Calculated properties

MnVC2 (space group #38) was studied in PW91, where its N(E) within ~0.2 eV of EF equals 0.649 states/eV per atom, its average Fermi velocity equals 3.026 10⁵ m/s, its spin polarization near EF equals -28.69 % and its maximum atom-resolved spin moment equals 0.723 μB.

Within WC, BaC2 (space group #166) is found to have a computed lowest direct bandgap of 1.863 eV.

ZnZrF6 (space group Fm-3m) was studied in DFT-HSE06, where its computed lowest direct bandgap equals 8.798 eV.

Within DFT-PBE, CdAg2Ge (space group #225) (remark: without LO-TO splitting) is found to have a highest optical phonon frequency at Γ of 112 1/cm.

Within PET-OMAD-S (machine-learned potential), ZrTiN (space group Cmmm) (-2% uniaxial strain along [010]) is found to have an E(ε) − E(0) of 5.386 meV atom⁻¹ and a uniaxial stress (+ tensile, − compressive) of -6.436 GPa.

Ta5VN3 (space group #8) was studied in WC, where its computed band gap equals 0.0 eV.

Within r2SCAN+D4, GaAlAs2 (space group Cm) is found to have a computed band gap of 1.6 eV.

WN (space group P63mc) (at 8 GPa) was studied in DFT-PBE (remark: without LO-TO splitting), where its highest optical phonon frequency at Γ equals 729 1/cm.

Within DFT-PBEsol, Zr3HfO8 (space group #115) (biaxially strained by +2% in the (001) plane) (remark: doubtful) is found to have a hole effective mass (harmonic mean over directions) of 1.367 m₀.

Within DFT-PBEsol, WMoO6 (space group P4/nmm) (P4/nmm order with 100% unlike pairs) is found to have a unit cell dimension a of 5.287 angstrom, a unit-cell parameter c of 7.977 angstrom, a mass density of 5.596 g/cm³ and an average nearest-neighbor distance ⟨dNN⟩ of 1.810 angstrom.

Within DFT-PBE, a sheet of InGaSe2 (+1.6% uniaxial strain in its plane, at right angles to a shortest lattice vector) (remark: doubtful) is found to have an EA of 4.5 eV.

SnSi5C6 (space group #156) (biaxially strained by -1.6% in the (0001) plane) was studied in GFN1-xTB (tight binding), where its CBM effective mass equals 0.86 m₀.

Within DFT-PBEsol, Ca6As2Cl3Br3 (space group #115) is found to have an energy relative to the ordered Pmmm structure of -2.663 meV atom⁻¹.

GaAlN2 (space group #156) (biaxially strained by +2% in the (0001) plane) was studied in DFT (LDA), where its hole effective mass (harmonic mean over directions) equals 0.737 m₀.

Within DFT-PBE, BaAg2GeS4 (space group I-42m) (+3% biaxial strain in the (001) plane) is found to have a computed band gap of 0.3 eV. Measurements on BaAg2GeS4 (I-42m) find an optical gap of 2.02 eV (at room temperature, by diffuse reflectance, on a polycrystalline sample).

Within PET-OMat-S (machine-learned potential), Mg5HgSTe5 (space group #8) is found to have a polycrystalline shear modulus in the Voigt-Reuss-Hill approximation of 12.83 GPa, a Young's modulus (Voigt–Reuss–Hill average) of 34.39 GPa, a ν_VRH of 0.340, a longitudinal wave speed cL in a polycrystal of 3.546 km s⁻¹, a polycrystalline transverse sound velocity of 1.747 km s⁻¹ and a θD from the mean sound velocity of 182.7 K.